Computed values

Ni$_6$PdCo$_3$ (P2$_1$/m, #11) by PBEsol => lattice constant a 7.860 Å, lattice constant b 3.496 Å, lattice constant c 7.904 Å, density 9.715 g/cm³, mean distance to the nearest neighbour 2.413 Å, β of the conventional cell 90.31 °
PtCo (R3m, #160) by PBEsol => lattice constant a 2.663 Å, lattice constant c 51.15 Å
Bi$_2$Pd$_4$Hf$_3$Sb$_2$ (Fmm2, #42) by r2SCAN => lattice constant a 9.002 Å, lattice constant b 9.002 Å, lattice constant c 12.68 Å
BiCs$_2$F$_6$ (Fm$\bar{3}$m, #225) by r2SCAN => lattice constant a 9.315 Å, density 4.839 g/cm³, mean distance to the nearest neighbour 2.390 Å, shortest distance between two atoms 2.130 Å
SiO2 (Cmc21), S substituting for O (site 5 of 5), 3.12% S by HSE06 => lattice constant a 8.563 Å, lattice constant b 10.34 Å, lattice constant c 8.829 Å, mean distance from the doped site to its 2 nearest neighbours 2.112 Å, change in volume per atom -0.739 %
ZnAg$_2$SiTe$_4$ (I$\bar{4}$, #82), Sb substituting for Si (Sb$_\text{Si}$), 12.5% Sb by r2SCAN => lattice constant a 6.350 Å, lattice constant c 12.01 Å, mean distance from the doped site to its 4 nearest neighbours 2.865 Å, change in volume per atom 1.283 %
AlNi (P3m1, #156) by r2SCAN => lattice constant a 2.714 Å, lattice constant c 11.70 Å
gamma-TaNO by HSE06 => lattice constant a 13.04 Å, lattice constant b 3.854 Å, lattice constant c 6.704 Å [measured: a = 12.931, b = 3.874, c = 6.698 Å (powder X-ray diffraction, on the paper's own axes)]
Mo$_2$ZrSiC$_4$ (P3m1, #156), In substituting for Zr (In$_\text{Zr}$), 1 in 4 by r2SCAN => lattice constant a 3.424 Å, lattice constant c 10.22 Å, mean distance from the doped site to its 4 nearest neighbours 2.240 Å, change in volume per atom 0.530 %
ZnBaSi (P6$_3$/mmc, #194) by r2SCAN => lattice constant a 4.350 Å, lattice constant c 9.847 Å, density 4.751 g/cm³, mean distance to the nearest neighbour 2.846 Å, shortest distance between two atoms 2.511 Å [measured: a = 4.387, c = 9.683 Å (diffraction)]
BiSc$_2$SbTe$_6$, Br substituting for Te (Br$_\text{Te}$) (site 1 of 6) in a sheet, 1 in 12 by r2SCAN => lattice constant a 4.275 Å, lattice constant b 7.308 Å, height between the outermost atoms 7.268 Å, mean distance from the doped site to its 3 nearest neighbours 2.850 Å, change in area per atom -0.719 %
Al$_5$Ag$_3$ (Cm, #8) by r2SCAN => lattice constant a 17.91 Å, lattice constant b 2.923 Å, lattice constant c 5.017 Å, density 5.826 g/cm³, mean distance to the nearest neighbour 2.743 Å, β of the conventional cell 95.38 °